Computed values

DFT-r2SCAN gives VW7 (P4/mmm) a V/N of 15.6 Å³ per atom.
DFT-HSE06 predicts that α-Y2TiO5 has a V/N of 13.3 Å³ per atom.
DFT-r2SCAN predicts that BaAg2GeS4 (I-42m) has a V/N of 23.7 Å³ per atom. In the lab, BaAg2GeS4 (I-42m) shows a volume of 23.36 Å³/atom (diffraction).
DFT-HSE06 gives CuAlTeSe (Cc) a V/N of 24.7 Å³ per atom.
DFT-r2SCAN predicts that Hf3AlC4 (Pm-3m) has a V/N of 12.0 Å³ per atom.
r2SCAN+rVV10 predicts that MgZn4S5 (I-4) has a V/N of 19.9 Å³ per atom.
DFT-r2SCAN gives Fe9Co2 (C2/m) a V/N of 11.6 Å³ per atom.
DFT-r2SCAN gives Cr4SiS8 (F-43m) a V/N of 18.4 Å³ per atom.
DFT-r2SCAN predicts that Al5C3N (P63/mmc) has a V/N of 11.1 Å³ per atom. As measured, Al5C3N (P63mc) has a volume of 11.22 Å³/atom (diffraction).
DFT-r2SCAN predicts that ZnInGaO4 (R3m) has a V/N of 11.6 Å³ per atom.
r2SCAN+rVV10 gives In2TeS4 (I4/m) a V/N of 25.6 Å³ per atom.
r2SCANh gives Li3Nb7O19 (P63/m) a V/N of 11.5 Å³ per atom.
DFT-r2SCAN predicts that Ta3SiC2 (P63/mmc) has a V/N of 12.8 Å³ per atom.
DFT-r2SCAN predicts that Al2SiSe (I-42d) has a V/N of 23.4 Å³ per atom.
r2SCAN+rVV10 gives Mg2CdZnS4 (Pmn21) a V/N of 22.2 Å³ per atom.
r2SCAN+rVV10 predicts that Hg3SeF4 (Cc) has a V/N of 18.5 Å³ per atom.
DFT-r2SCAN gives Y4NiMnCr2O12 (P-1) a V/N of 10.9 Å³ per atom.
DFT-PBEsol predicts that YCrB4 (Pbam) has a V/N of 9.5 Å³ per atom. When YCrB4 (Pbam) is measured, the volume is 9.87 Å³/atom (diffraction).
r2SCAN+rVV10 gives BaSb2O(BO3)2 (P63/m) a V/N of 13.7 Å³ per atom.
HSE06+D3 gives In2GeS (I-42d) a V/N of 26.7 Å³ per atom.
r2SCAN+rVV10 gives HgCd2Se3 (Cc) a V/N of 28.6 Å³ per atom.
r2SCAN+rVV10 gives Na2VS2F (P-3m1) a V/N of 15.9 Å³ per atom.
r2SCAN+rVV10 gives CuCd2AlS4 (I-4) a V/N of 21.3 Å³ per atom.
DFT-r2SCAN predicts that orthorhombic CuS (Cmcm) has a V/N of 16.7 Å³ per atom. As measured, CuS (Cmcm) has a volume of 16.71 Å³/atom (8 K, diffraction).
DFT-r2SCAN predicts that melilite-type La2Be2GeO7 has a V/N of 12.2 Å³ per atom. In the lab, La2Be2GeO7 (P-421m) shows a volume of 12.26 Å³/atom (diffraction).
DFT-r2SCAN gives TaVB4 (P6/mmm) a V/N of 8.5 Å³ per atom.
DFT-PBEsol gives La2ON (R-3m) a V/N of 17.3 Å³ per atom.
DFT-r2SCAN gives AgHg2AlTe4 (I-4) a V/N of 33.0 Å³ per atom.
r2SCAN+U gives Cs3CoBr5 (I4/mcm) a V/N of 39.7 Å³ per atom. When it is measured, the volume is 37.39 Å³/atom (diffraction).
DFT-r2SCAN gives NiSbO4 (Cmmm) a V/N of 10.4 Å³ per atom.
r2SCAN+rVV10 predicts that AlTi4N3 (P63/mmc) has a V/N of 11.2 Å³ per atom. Experiment gives it a volume of 11.33 Å³/atom (diffraction).
r2SCAN+U gives CrZrO4 (I41/a) a V/N of 10.5 Å³ per atom.